Calculated properties

Experiment gives unstrained SiC (F-43m) a volume of 10.35 Å³/atom (diffraction). Tersoff (force field) gives β-carborundum (biaxially strained by +0.5% in the (001) plane) a volume of 10.4 A^3/atom.

PET-MAD-S 1.6 (machine-learned potential) gives CdHgTe2 (P-4m2, tetragonal) (+1% [100] uniaxial strain) a volume of 35.4 A^3/atom.

DFT (PBE) gives Hf3Zr2CN4 (R3m, rhombohedral) a volume of 12.1 A^3/atom.

PET-OMAD-S (machine-learned potential) predicts that Y2NP (R-3m, rhombohedral) (-1.6% [1-100] uniaxial strain) has a volume of 17.7 A^3/atom.

MACE-MPA-0 (machine-learned potential) predicts that Cs2BaPbCl6 (P4/mmm, tetragonal) has a volume of 41.2 A^3/atom.

DFT (PBEsol) predicts that MgZn3O4 (Cm, monoclinic) (at 5 gigapascals) has a volume of 11.5 A^3/atom.

DFT-LDA predicts that GaAl2N3 (P3m1, trigonal) (33% unlike-species pairs, P3m1 ordering) has a volume of 10.6 A^3/atom.

r2SCAN meta-GGA predicts that Sn5SiGe6 (P31m, trigonal) (biaxially strained by +1% in the (0001) plane) has a volume of 27.8 A^3/atom.

DFT (PBEsol) predicts that Co2NiSi6 (Fmmm, orthorhombic) has a volume of 12.7 A^3/atom.

MACE-MPA-0 (machine-learned potential) predicts that CaLu2ZrCu4 (R-3m) (+0.75% uniaxial strain along [0001]) has a volume of 19.8 A^3/atom.

r2SCAN meta-GGA gives ScFeGe (P-62m, hexagonal) (remark: doubtful) a volume of 16.5 A^3/atom.

PET-MAD-S 1.6 (machine-learned potential) gives GaVC2 (P3m1) a volume of 11.9 A^3/atom.